Simulation summary

With DFT-LDA, we obtain for PbGe3Se4 (space group Pm, no. 6) (+1.5% biaxial strain parallel to (001)) a volume of 24 Å³/atom.
Calculations on Cd3BeS2Se2 (space group P3m1, no. 156) with DFT (PBE) yield a volume of 25 Å³/atom.
Calculations on Ba2ZrTiO6 (space group P4mm) with DFT (PBE) yield a volume of 14 Å³/atom.
With EAM (force field), we obtain for Ti2Mo3Ni (space group P3m1, no. 156) (pressure: 5 GPa) a volume of 16 Å³/atom.
When NbN (Fm-3m) is measured, the volume is 10.47 Å³/atom (diffraction). Calculations on δ-niobium(III) nitride with DFT (PBE) yield a volume of 11 Å³/atom.
Calculations on V3N5 (space group Cmcm, no. 63) with SevenNet-l3i5 (machine-learned potential) yield a volume of 11 Å³/atom.
Experimentally, TaVO5 (Pnma) has a volume of 16.19 Å³/atom (diffraction). Calculations on TaVO5 (space group Pmm2) with DFT-LDA yield a volume of 11 Å³/atom.
Experiment gives MgS (Fm-3m) a volume of 17.61 Å³/atom (diffraction). With DFT-LDA, we obtain for MgS (space group F-43m) a volume of 22 Å³/atom.